Simulation summary

According to GGA-PBE, ordered NaBiS1.5Se0.5 [Imm2] has a unit-cell parameter a of 5.725 Å, a length of lattice vector b of 5.795 Å, a c-axis lattice parameter of 11.95 Å, a theoretical density of 5.354 g/cm3, an average nearest-neighbor distance ⟨d_NN⟩ of 2.838 Å and a distance from sodium to the closest atom in its first coordination shell of 2.863 Å.
According to GGA-PBEsol, Mo3CrN4 [P-3m1] has a unit-cell parameter a of 2.798 Å, a c-axis lattice parameter of 11.00 Å, a theoretical density of 8.814 g/cm3, an average nearest-neighbor distance ⟨d_NN⟩ of 2.106 Å, a distance from nitrogen to the closest atom in its first coordination shell of 2.029 Å and a distance from N to its farthest first-shell neighbor of 2.155 Å.
At the r²SCAN level, Hg3Cd3STe5 [Pmmm] (3 GPa) shows a unit-cell parameter a of 4.125 Å, a length of lattice vector b of 5.968 Å, a c-axis lattice parameter of 12.52 Å, a theoretical density of 8.667 g/cm3, an average nearest-neighbor distance ⟨d_NN⟩ of 2.883 Å and a distance from cadmium to the closest atom in its first coordination shell of 2.728 Å.
At the DFT-LDA level, NaNbSeS [P-6m2] (-0.75% [0001] uniaxial strain) shows a unit-cell parameter a of 3.414 Å, a c-axis lattice parameter of 14.25 Å, a theoretical density of 5.240 g/cm3, an average nearest-neighbor distance ⟨d_NN⟩ of 2.582 Å, a distance from sodium to the closest atom in its first coordination shell of 2.752 Å and a distance from Na to its farthest first-shell neighbor of 2.843 Å.
At the PBE+U level, h-LiMnBO3 shows a unit-cell parameter a of 8.250 Å and a c-axis lattice parameter of 3.190 Å. When it is measured, a = 8.172, c = 3.147 Å (diffraction).
According to PBE+D3(BJ), ordered W0.5Mo0.5Se1.25Te0.75 [P3m1] has a unit-cell parameter a of 3.360 Å, a c-axis lattice parameter of 26.23 Å, a theoretical density of 8.658 g/cm3 and an average nearest-neighbor distance ⟨d_NN⟩ of 2.584 Å.
At the GGA-PBE level, wurtzite CdS [P63mc] (+1.6% biaxial strain in the (0001) plane) shows a unit-cell parameter a of 4.267 Å, a c-axis lattice parameter of 6.741 Å, a theoretical density of 4.514 g/cm3, an average nearest-neighbor distance ⟨d_NN⟩ of 2.582 Å, a distance from cadmium to the closest atom in its first coordination shell of 2.582 Å and a distance from Cd to its farthest first-shell neighbor of 2.587 Å. Experiment gives unstrained CdS (P63mc) a density of 4.82 g/cm³ (300 K). Experiment gives unstrained CdS (hexagonal, P63mc) a = 4.135, c = 6.749 Å.
At the PBE+D3(BJ) level, ordered W0.5Mo0.5SeTe [P21/m] shows a unit-cell parameter a of 6.258 Å, a length of lattice vector b of 3.310 Å, a c-axis lattice parameter of 13.23 Å, a theoretical density of 8.507 g/cm3, an average nearest-neighbor distance ⟨d_NN⟩ of 2.611 Å and a conventional unit cell angle β of 99.17 °.
According to GGA-PBEsol, MgAgZnSn [F-43m] has a unit-cell parameter a of 6.749 Å, a theoretical density of 6.834 g/cm3 and an average nearest-neighbor distance ⟨d_NN⟩ of 2.922 Å.
At the PBE+U level, MnGa4O7 [Cmcm] shows a unit-cell parameter a of 13.27 Å, a length of lattice vector b of 7.716 Å and a c-axis lattice parameter of 6.225 Å.
According to GGA-PBE, t-HfO2 (biaxially strained by +0.75% in the (001) plane) has a unit-cell parameter a of 3.616 Å, a c-axis lattice parameter of 5.213 Å, a theoretical density of 10.26 g/cm3, an average nearest-neighbor distance ⟨d_NN⟩ of 2.071 Å, a distance from oxygen to the closest atom in its first coordination shell of 2.071 Å and a distance from O to its farthest first-shell neighbor of 2.071 Å. Experiment gives unstrained HfO2 (phase not stated) a density of 10.1 g/cm³.
At the GGA-PBEsol level, B2 NiAl [Pm-3m] shows a unit-cell parameter a of 2.862 Å, a theoretical density of 6.071 g/cm3 and an average nearest-neighbor distance ⟨d_NN⟩ of 2.478 Å. As measured, it has a = 2.887 Å (298 K) and a density of 5850 kg/m³.
At the GGA-PBE level, NiPt3Si4 [Pm] (biaxially strained by +3% in the (100) plane) shows a unit-cell parameter a of 5.366 Å, a length of lattice vector b of 3.676 Å, a c-axis lattice parameter of 6.126 Å, a theoretical density of 10.39 g/cm3, an average nearest-neighbor distance ⟨d_NN⟩ of 2.413 Å and a distance from nickel to the closest atom in its first coordination shell of 2.400 Å.
According to r2SCAN+rVV10, α-MoTe2 has a unit-cell parameter a of 3.546 Å, a c-axis lattice parameter of 14.21 Å, a theoretical density of 7.539 g/cm3, an average nearest-neighbor distance ⟨d_NN⟩ of 2.724 Å, a distance from tellurium to the closest atom in its first coordination shell of 2.724 Å and a distance from Te to its farthest first-shell neighbor of 2.724 Å. As measured, it has a = 3.517 Å (2H) and a density of 7.78 g/cm³ (hexagonal, powder, theoretical density from lattice constants).
According to GGA-PBE, a 2D form of GaTe has a unit-cell parameter a of 4.128 Å, an average nearest-neighbor distance ⟨d_NN⟩ of 2.589 Å, a thickness t measured between outermost atomic centres of 5.025 Å, a distance from gallium to the closest atom in its first coordination shell of 2.475 Å and a distance from Ga to its farthest first-shell neighbor of 2.703 Å.
At the GGA-PBEsol level, ordered Zr0.25Hf0.75O2 [Pmmm] shows a unit-cell parameter a of 3.209 Å, a length of lattice vector b of 6.815 Å, a c-axis lattice parameter of 6.822 Å, a theoretical density of 8.399 g/cm3 and an average nearest-neighbor distance ⟨d_NN⟩ of 2.078 Å.
According to r²SCAN, ordered HfW0.5Mo0.5N2 [C2/m] (-1.2% [010] uniaxial strain) has a unit-cell parameter a of 12.69 Å, a length of lattice vector b of 2.907 Å, a c-axis lattice parameter of 5.117 Å, a theoretical density of 13.31 g/cm3, an average nearest-neighbor distance ⟨d_NN⟩ of 2.213 Å and a distance from nitrogen to the closest atom in its first coordination shell of 2.198 Å.
At the GGA-PBEsol level, AuInSe2 [P3m1] shows a unit-cell parameter a of 4.293 Å, a c-axis lattice parameter of 6.877 Å, a theoretical density of 7.104 g/cm3 and an average nearest-neighbor distance ⟨d_NN⟩ of 2.575 Å.
At the GGA-PBEsol level, RuCoSi4 [R-3m] (3 GPa) shows a unit-cell parameter a of 3.722 Å, a c-axis lattice parameter of 20.11 Å, a theoretical density of 5.623 g/cm3, an average nearest-neighbor distance ⟨d_NN⟩ of 2.290 Å, a distance from silicon to the closest atom in its first coordination shell of 2.239 Å and a distance from Si to its farthest first-shell neighbor of 2.713 Å.
According to PBE+D3(BJ), ordered W0.5Mo0.5SSe [P3m1] has a unit-cell parameter a of 3.214 Å, a c-axis lattice parameter of 24.84 Å, a theoretical density of 7.501 g/cm3, an average nearest-neighbor distance ⟨d_NN⟩ of 2.459 Å, a distance from molybdenum to the closest atom in its first coordination shell of 2.405 Å and a distance from Mo to its farthest first-shell neighbor of 2.523 Å.
According to GGA-PBEsol, In2Ga3AlN6 [Cm] (biaxially strained by -3% in the (001) plane) has a unit-cell parameter a of 11.70 Å, a length of lattice vector b of 3.176 Å, a c-axis lattice parameter of 8.029 Å, a theoretical density of 6.325 g/cm3, an average nearest-neighbor distance ⟨d_NN⟩ of 1.941 Å and a distance from gallium to the closest atom in its first coordination shell of 1.921 Å.
According to r²SCAN, NaGe5 [P-421m] (+1% uniaxial strain along [110]) has a unit-cell parameter a of 5.644 Å, a c-axis lattice parameter of 7.833 Å, a theoretical density of 5.139 g/cm3, an average nearest-neighbor distance ⟨d_NN⟩ of 2.545 Å, a distance from sodium to the closest atom in its first coordination shell of 2.762 Å and a distance from Na to its farthest first-shell neighbor of 3.260 Å.
According to PBE+D3(BJ), InGa3Se2S2 [P3m1] (+2% biaxial strain in the (0001) plane) has a unit-cell parameter a of 3.830 Å, a c-axis lattice parameter of 15.71 Å, a theoretical density of 4.542 g/cm3, an average nearest-neighbor distance ⟨d_NN⟩ of 2.479 Å, a distance from gallium to the closest atom in its first coordination shell of 2.419 Å and a distance from Ga to its farthest first-shell neighbor of 2.620 Å.
According to GGA-PBEsol, TiCoNiAl [P4mm] has a unit-cell parameter a of 2.905 Å, a c-axis lattice parameter of 5.816 Å, a theoretical density of 6.512 g/cm3 and an average nearest-neighbor distance ⟨d_NN⟩ of 2.487 Å.
According to GGA-PBE, Sr2ZrNbO6 [P4/mmm] (4 GPa) has a unit-cell parameter a of 4.083 Å, a c-axis lattice parameter of 8.185 Å, a theoretical density of 5.541 g/cm3, an average nearest-neighbor distance ⟨d_NN⟩ of 2.199 Å, a distance from strontium to the closest atom in its first coordination shell of 2.881 Å and a distance from Sr to its farthest first-shell neighbor of 2.900 Å.
At the r²SCAN level, HfSn2SiO8 [Pmmm] (+2% biaxial strain in the (001) plane) shows a unit-cell parameter a of 3.146 Å, a length of lattice vector b of 6.696 Å, a c-axis lattice parameter of 6.600 Å, a theoretical density of 6.832 g/cm3, an average nearest-neighbor distance ⟨d_NN⟩ of 1.980 Å and a distance from hafnium to the closest atom in its first coordination shell of 2.040 Å.
According to GGA-PBEsol, Hf3Nb2WN6 [Cmmm] (20 GPa) has a unit-cell parameter a of 4.343 Å, a length of lattice vector b of 13.00 Å, a c-axis lattice parameter of 4.347 Å, a theoretical density of 13.39 g/cm3, an average nearest-neighbor distance ⟨d_NN⟩ of 2.160 Å and a distance from nitrogen to the closest atom in its first coordination shell of 2.141 Å.
At the r2SCAN+D3(BJ) level, In4SeS3 [P-3m1] shows a unit-cell parameter a of 3.908 Å, a c-axis lattice parameter of 32.93 Å, a theoretical density of 4.837 g/cm3, an average nearest-neighbor distance ⟨d_NN⟩ of 2.552 Å, a distance from sulfur to the closest atom in its first coordination shell of 2.529 Å and a distance from S to its farthest first-shell neighbor of 2.529 Å.
At the GGA-PBE level, YLuSc2In2N6 [C2] (at 2 GPa) shows a unit-cell parameter a of 5.747 Å, a length of lattice vector b of 9.845 Å, a c-axis lattice parameter of 5.746 Å, a theoretical density of 7.234 g/cm3, an average nearest-neighbor distance ⟨d_NN⟩ of 2.290 Å and a mean bond length between the Lu site and its 4 nearest neighbours of 2.321 Å.
According to GGA-PBE, wurtzite AlSb (biaxially strained by +2.4% in the (0001) plane) has a unit-cell parameter a of 4.500 Å, a c-axis lattice parameter of 7.160 Å, a theoretical density of 3.934 g/cm3, an average nearest-neighbor distance ⟨d_NN⟩ of 2.713 Å, a distance from antimony to the closest atom in its first coordination shell of 2.713 Å and a distance from Sb to its farthest first-shell neighbor of 2.739 Å. In experiments on unstrained AlSb (cubic, F-43m), the density is 4.26 g/cm³ (298 K).
According to GGA-PBE, AlB2-type YB2 (biaxially strained by +2.4% in the (0001) plane) has a unit-cell parameter a of 3.371 Å, a c-axis lattice parameter of 3.813 Å, a theoretical density of 4.889 g/cm3, an average nearest-neighbor distance ⟨d_NN⟩ of 2.206 Å, a distance from yttrium to the closest atom in its first coordination shell of 2.725 Å and a distance from Y to its farthest first-shell neighbor of 2.725 Å. As measured, unstrained YB2 (AlB2 type, P6/mmm) has a density of 5.07 g/cm³ (calculated from lattice constants, X-ray density). As measured, unstrained YB2 (hexagonal, P6/mmm) has a = 3.298, c = 3.843 Å.
According to GGA-PBEsol, Nb3ZrCN3 [Pm] (-1.2% biaxial strain in the (001) plane) has a unit-cell parameter a of 5.194 Å, a length of lattice vector b of 2.993 Å, a c-axis lattice parameter of 5.496 Å, a theoretical density of 8.239 g/cm3, an average nearest-neighbor distance ⟨d_NN⟩ of 2.185 Å and a distance from zirconium to the closest atom in its first coordination shell of 2.238 Å.